Calculated properties

Task: estimate the r²SCAN result for AlMgNO (space group Pca21).
Answer: atomic volume 11 Å³ per atom

Q: What does r²SCAN give for As4CdMgSi2 (space group I-4)?
A: The atomic volume is 24 Å³ per atom.

Task: estimate the r²SCAN result for Cu3S8V4 (space group Cm).
Answer: atomic volume 17 Å³ per atom
As measured, it has a volume of 16.02 Å³/atom (diffraction).

Q: What does r²SCAN give for B2Li3O6Sc (space group P21/c)?
A: The atomic volume is 10 Å³ per atom.
In experiments on it, the volume is 9.69 Å³/atom (293 K, diffraction).

Task: estimate the r2SCAN+rVV10 result for BaMgPSbSr (space group Cmc21).
Answer: atomic volume 32 Å³ per atom

Q: What does r2SCAN+rVV10 give for Bi2In2Te5 (space group P-3m1)?
A: The atomic volume is 32 Å³ per atom.

Q: What does r²SCAN give for NaZn(CO3)(OH) (space group Pc)?
A: The atomic volume is 10 Å³ per atom.

Q: What does r²SCAN give for Na2B12H12 (space group P21/c)?
A: The atomic volume is 10 Å³ per atom.
Experiment gives it a volume of 10.06 Å³/atom (293 K, diffraction).

Q: What does r²SCAN give for AgGeTaO5 (space group C2/c)?
A: The atomic volume is 13 Å³ per atom.

Task: estimate the r²SCAN result for CuHg2InS4 (space group Pmn21).
Answer: atomic volume 24 Å³ per atom

Q: What does r²SCAN give for TlEr2Cu3S5 (space group Cmcm)?
A: The atomic volume is 20 Å³ per atom.

Q: What does r2SCAN+rVV10 give for distorted 1T-NbTe2?
A: The atomic volume is 27 Å³ per atom.
Measurements on it find a volume of 26.20 Å³/atom (diffraction).

Task: estimate the r2SCAN+U result for Ba2CrO6Ta (space group P63/mmc).
Answer: atomic volume 13 Å³ per atom

Task: estimate the r²SCAN result for CdSe5Zn4 (space group R3m).
Answer: atomic volume 24 Å³ per atom

Task: estimate the r²SCAN result for L12 Co3Ti (space group Pm-3m).
Answer: atomic volume 12 Å³ per atom
Experimentally, it has a volume of 11.80 Å³/atom (diffraction).

Task: estimate the r²SCAN result for O13Rb2Ti6 (space group C2/m).
Answer: atomic volume 13 Å³ per atom

Q: What does r²SCAN give for CaH4O8P2 (space group P-1)?
A: The atomic volume is 10 Å³ per atom.
When it is measured, the volume is 10.05 Å³/atom (diffraction).

Task: estimate the r²SCAN result for EuIrP (space group P213).
Answer: atomic volume 20 Å³ per atom

Q: What does r2SCAN+rVV10 give for Br9Cs3Sb2 (space group P-3m1)?
A: The atomic volume is 37 Å³ per atom.
Measurements on it find a volume of 37.80 Å³/atom (diffraction).

Task: estimate the r²SCAN result for FLaTe (space group P63/mmc).
Answer: atomic volume 24 Å³ per atom

Q: What does r²SCAN give for Cl2O7Pr2Ta2 (space group C2/m)?
A: The atomic volume is 15 Å³ per atom.

Q: What does r²SCAN give for Lu3NbO7 (space group P-1)?
A: The atomic volume is 13 Å³ per atom.

Task: estimate the r2SCAN+U result for Mg3MnO2(BO3)2 (space group C2/m).
Answer: atomic volume 9 Å³ per atom

Task: estimate the r2SCAN+rVV10 result for Sb3SeS3 (space group P-1).
Answer: atomic volume 28 Å³ per atom